(10-11) BaCd2P2 surface [P-3m1], 6.9 Å thin film | DFT-PBE | E_surf 0.34 J m-2
IrPdSi2 [Pmn21] | r2SCAN+rVV10 (remark: doubtful: it includes the strain energy of another functional's geometry) | formation energy from the elements -0.67 eV/atom
TaWCo3Cu [R3m], Co_Ta⁰, 24 atoms per supercell, pure elements as reference | DFT (LDA) | defect formation enthalpy ΔHf 1.16 eV
(100) rutile ruthenium oxide surface, 4.5 Å thin film | SevenNet-0 (machine-learned potential) | E_surf 1.30 J m-2
SnSi3Ge4 [P3m1], Bi substituting for Ge (site 2 of 4), 1 in 16 | DFT-r2SCAN | electronic density of states near the Fermi level (within about 0.4 eV) 0.142 states/eV per atom
InAl5N6 [Cm], Va_Al⁰ (site 4 of 5), 36 atoms per supercell, pure elements as reference | PET-OMat-S+D3(BJ) (machine-learned potential) | defect formation enthalpy ΔHf 9.48 eV
eta-AuSn4 [Ccce] | DFT-PBEsol | V/N 24.9 Å³/atom; vs experiment: AuSn4 (Aea2): volume = 24.84 Å³/atom (diffraction)
(111) δ′-LiAl3 surface, 16.3 Å thin film | PBE+D3 (remark: doubtful: it includes the strain energy of another functional's geometry) | E_surf 1.10 J m-2
Ga2Al4As2PSb3 [Pm] | r2SCAN+D3(BJ) | GH 39.22 GPa | polycrystalline Young's modulus (Hill) 98.38 GPa | highest Γ-point phonon frequency of the simulation cell 421.2 1/cm | alloy formation enthalpy from the Pm parent compounds Ga2Al4As3Sb3 and Ga2Al4P3Sb3 1.659 meV atom⁻¹ | isotropic Poisson ratio (VRH) 0.254 | theoretical Vickers hardness (Hv, empirical model) 5.922 GPa
Li4NH (lithium nitride hydride) [I41/a], (110) surface, 8.5 Å thin film | DFT-r2SCAN | ionization potential 3.55 eV
CoNiGe2 [Pmn21] | DFT-PBE | electronic density of states near the Fermi level (within about 0.4 eV) 0.442 states/eV per atom
rock-salt vanadium(IV) carbide | revTPSS | electronic density of states near the Fermi level (within about 0.4 eV) 0.537 states/eV per atom